Q: What does SevenNet-0 (machine-learned potential) give for RbNaCdTeSe (Ama2)?
A: The mean atomic volume is 34.6 Å^3/atom.

When BaPbF6 (R-3m) is measured, the volume is 15.08 Å³/atom (diffraction).
Task: estimate the HSE06 result for BaPbF6 (R-3).
Answer: mean atomic volume 15.5 Å^3/atom

Task: estimate the r2SCAN+rVV10 result for Pb3Sn2Se5 (Immm).
Answer: mean atomic volume 28.1 Å^3/atom

Task: estimate the HSE12s result for Ti3RhCo4Ir4 (P2/m) (remark: doubtful: the cell isn't fully relaxed).
Answer: mean atomic volume 13.8 Å^3/atom

Q: What does SevenNet-l3i5 (machine-learned potential) give for BaSr3Sn2O8 (Cm)?
A: The mean atomic volume is 15.9 Å^3/atom.

Task: estimate the r2SCAN+D3(BJ)-ATM result for LaAgOSe (P4/nmm).
Answer: mean atomic volume 19.8 Å^3/atom

Q: What does PBEsol give for Mg4Pt4ZnIn3 (P-43m)?
A: The mean atomic volume is 20.2 Å^3/atom.

Task: estimate the PET-MAD-S 1.6 (machine-learned potential) result for Fr5HF4 (I4/m).
Answer: mean atomic volume 30.2 Å^3/atom